{"compound": "GaAlS3", "space_group": "Imma", "method": "r2SCAN+rVV10", "computed band-gap energy [eV]": 0.00}
{"compound": "Ga2Al5P2As5", "space_group": "R3m", "method": "PET-MAD-S 1.6 (machine-learned potential)", "lowest zone-center optical phonon frequency (negative if imaginary) [1/cm]": 39.64}
{"compound": "RbCdScN2", "space_group": "P-4m2", "method": "DFT-LDA", "remark": "without LO-TO splitting", "highest phonon wavenumber at q = 0 (without LO–TO splitting) [1/cm]": 534}
{"compound": "Sn₃Ge₃Si₄", "space_group": "Imm2", "system": "biaxial ε∥ = +3.6%, (100) plane", "method": "PET-OMAD-S (machine-learned potential)", "E_strained − E_unstrained [meV atom⁻¹]": 23.56, "mean in-plane normal stress in the tension-positive convention [GPa]": 4.097}
{"compound": "W2MoS3Se3", "space_group": "Cm", "system": "+0.8% biaxial strain in the (001) plane", "method": "GFN1-xTB (tight binding)", "computed Eg^dir [eV]": 1.686}
{"compound": "NbSb₂O₆", "space_group": "Pbca", "method": "SevenNet-l3i5 (machine-learned potential)", "remark": "without LO-TO splitting", "highest phonon wavenumber at q = 0 (without LO–TO splitting) [1/cm]": 864}
{"compound": "TiNb₇", "space_group": "P2/m", "method": "GGA-PBE", "mean density of states in a window of roughly ±0.2 eV centred on EF [states/eV per atom]": 1.538}
{"compound": "Cd₂SeTe", "space_group": "P3m1", "method": "DFT-LDA", "remark": "doubtful: the gap is so narrow that the bands may be crossed or inverted", "computed band-gap energy [eV]": 0.02}
{"compound": "AlInMnNi", "space_group": "P4/mmm", "system": "biaxial ε∥ = +1%, (001) plane", "method": "GGA-PBE", "ε⊥ (normal to the (001) plane) [%]": -1.222}
{"compound": "In₃AlP₂As₂", "space_group": "Cm", "method": "GGA-PBEsol", "atomic volume [A^3/atom]": 25.4}
{"compound": "carbon", "system": "sheet, biaxially strained in plane by -0.8%", "method": "PET-OMat-S (machine-learned potential)", "lowest zone-center optical phonon frequency (negative if imaginary) [1/cm]": 862.3}
{"compound": "zinc indium sulfide", "system": "sheet, biaxially strained in plane by +1.2%", "method": "GGA-PBEsol", "remark": "doubtful", "E_vac − EF [eV]": 4.60}
{"compound": "MgBrI", "space_group": "P3m1", "system": "ε_[11-20] = -1.6%, uniaxial", "method": "GLLB-SC", "computed band-gap energy [eV]": 5.55}
{"compound": "barium sulfite", "space_group": "P2₁/m", "observed": "formation enthalpy -282.5 kcal/mol (298 K)", "method": "r2SCAN meta-GGA", "ΔHf [eV/atom]": -2.37}
{"compound": "W₃Mo₂N₅", "space_group": "Cm", "system": "+1% (100) biaxial strain, out-of-plane dimension fixed", "method": "WC", "mean density of states in a window of roughly ±0.2 eV centred on EF [states/eV per atom]": 0.518}
{"compound": "Rb2MnTe2", "space_group": "Ibam", "system": "-1.5% biaxial strain in the (001) plane", "observed": "Rb2MnTe2 (Ibam): a = 7.667, b = 14.571, c = 6.996 Å (diffraction, on the paper's own axes)", "method": "GGA-PBEsol", "a-axis lattice constant [Å]": 7.437, "b-axis length [Å]": 14.31, "c-axis length [Å]": 7.045, "ρ_calc [g/cm3]": 4.262, "mean distance to the closest neighbouring atom [Å]": 3.068, "shortest Te–neighbor distance in the first coordination shell [Å]": 2.714}
{"compound": "Nb₂MnCoSb₂", "space_group": "R3m", "system": "ε_[11-20] = +1.5%, uniaxial", "method": "SevenNet-0 (machine-learned potential)", "E_strained − E_unstrained [meV atom⁻¹]": 0.941, "uniaxial stress (+ tensile, − compressive) [GPa]": 1.016}
{"compound": "Bi₈Se₃P", "space_group": "P3m1", "method": "r2SCAN+D3(BJ)", "ρ_calc [g/cm3]": 9.022, "mean distance to the closest neighbouring atom [Å]": 3.002, "a-axis lattice constant [Å]": 4.147, "c-axis length [Å]": 23.97, "average distance from the P site to its 6 nearest neighbors [Å]": 2.919}
{"compound": "IrNi3Ge2Si2", "space_group": "Pm", "method": "GGA-PBEsol", "mean density of states in a window of roughly ±0.2 eV centred on EF [states/eV per atom]": 0.283}
{"compound": "perovskite yttrium chromite", "system": "biaxial ε∥ = -1%, (100) plane", "method": "r2SCAN meta-GGA", "remark": "not the ground state; doubtful", "electron effective mass [m_0]": 1.60}
{"compound": "AuCuNiSn", "space_group": "Pmn21", "method": "MACE-MPA-0 (machine-learned potential)", "ΔHf [eV/atom]": -0.06}
{"compound": "BeCdSeTe", "space_group": "P3m1", "method": "GGA-PBEsol", "remark": "without LO-TO splitting", "highest phonon wavenumber at q = 0 (without LO–TO splitting) [1/cm]": 502}
{"compound": "Sr₂TlAsI₂", "space_group": "P-6m2", "system": "biaxial ε∥ = +0.75%, (0001) plane", "method": "PET-MAD-S 1.6 (machine-learned potential)", "lowest zone-center optical phonon frequency (negative if imaginary) [1/cm]": 33.24}
{"compound": "MnBN₂", "space_group": "P-6m2", "method": "DFT-LDA", "density of states at the Fermi energy [states/eV per atom]": 0.232, "Fermi-surface average of vF [10⁵ m/s]": 0.886}
{"compound": "Sc₂InAl₂N₅", "space_group": "C2/c", "method": "GGA-PBE", "electron effective mass [m_0]": 0.46}
{"compound": "PtNi₃AuZn₃", "space_group": "P-4m2", "system": "biaxial ε∥ = +0.8%, (100) plane", "method": "PET-OMat-S (machine-learned potential)", "atomic volume [A^3/atom]": 13.4}
{"compound": "SmO", "space_group": "Fm-3m", "observed": "volume 15.52 Å³/atom (diffraction)", "method": "PET-OMat-S (machine-learned potential)", "atomic volume [A^3/atom]": 15.2}
{"compound": "Hf₆S₁₀TeSe", "system": "sheet", "method": "PW91", "remark": "doubtful", "E_vac − E_VBM [eV]": 5.90}
{"compound": "RbAg₄In₆", "space_group": "P-6m2", "method": "DFT-LDA", "mean density of states in a window of roughly ±0.4 eV centred on EF [states/eV per atom]": 0.333}
{"compound": "C15 LaNi₂", "system": "biaxial ε∥ = +0.5%, (111) plane", "method": "DFT-LDA", "mean density of states in a window of roughly ±0.2 eV centred on EF [states/eV per atom]": 0.572}
{"compound": "NaLiAl₂O₄", "space_group": "Pc", "system": "+2% (100) biaxial strain, out-of-plane dimension fixed", "method": "GGA-PBE", "hole effective mass (harmonic mean over directions) [m_0]": 2.761, "E_strained − E_unstrained [meV atom⁻¹]": 2.385, "mean in-plane normal stress in the tension-positive convention [GPa]": 1.610}
{"compound": "SnBiSbTe₄", "system": "sheet", "method": "GGA-PBEsol", "a-axis lattice constant [Å]": 4.328, "mean distance to the closest neighbouring atom [Å]": 3.056, "thickness excluding van der Waals radii [Å]": 11.10}